First-principles data

TiP-type ZrAs (P6_3/mmc, #194) / r²SCAN / rms Fermi velocity: 4.43 10⁵ m/s
HfSe3 (P2_1/m, #11) / HSE06 / calculated energy band gap: 0.95 eV [experiment: optical gap 1.02 eV (ZrSe3 type, diffuse reflectance spectroscopy)]
RbAgTe (Pnma) / r2SCAN with spin-orbit coupling / valence-band-edge spin splitting calculated with r²SCAN: 0.000 meV / Rashba spin-orbit coupling strength at the top of the valence band in r2SCAN: 0.00 eV Å / CBM spin splitting (r2SCAN): 0.000 meV / αR (CBM, r2SCAN): 0.00 eV Å / r2SCAN VBM valley splitting: 0.000 meV
ordered Cs0.4K1.6UO4 (I4/mmm, #139) / HSE06 / calculated energy band gap: 3.46 eV
Tl2HgSnSe4 (I-42m, #121) / r2SCAN, of the electrons alone / n_max − n_min: 0.233 / refractive index: 3.045
theta-CuAl2 / linear response in PBEsol / total EPC strength: 0.38
YAl2Si2 (P-3m1, #164) / r2SCAN+rVV10 / V/N: 19.9 Å³/atom [experiment: volume 20.06 Å³/atom (diffraction)]
K2NaInP2 (Ibam, #72) / DD-RSH-CAM with spin-orbit coupling / calculated energy band gap: 2.26 eV
Y2MgPt (Fm-3m, #225) / r²SCAN / solar absorptance αs (flat surface): 46 % / quasi-static Q_LSPR (−ε1/ε2) at 633 nm: 0.51 / R at 633 nm: 46 % / T_vis (daylight, 10 nm thick film): 62 %
Rb2PtTeSe (Imm2) / r²SCAN / enthalpy of formation: -1.00 eV atom⁻¹
La2BeO4 (P2_1/c, #14) / r²SCAN / total magnetic moment per atom: 0.00 μ_B/atom
BaRh2 (Fd-3m, #227), wavelength: 633, thickness: 10 / PBEsol / chroma C*: 16 / solar absorptance αs (flat surface): 39 % / T_vis (daylight, 10 nm thick film): 27 % / width of the hyperbolic energy window: 0.00 eV / polarization-dependent reflectance difference (633 nm): 0 points / average C_abs/V of a small sphere in water (λ = 400–700 nm): 16.8 μm² per μm³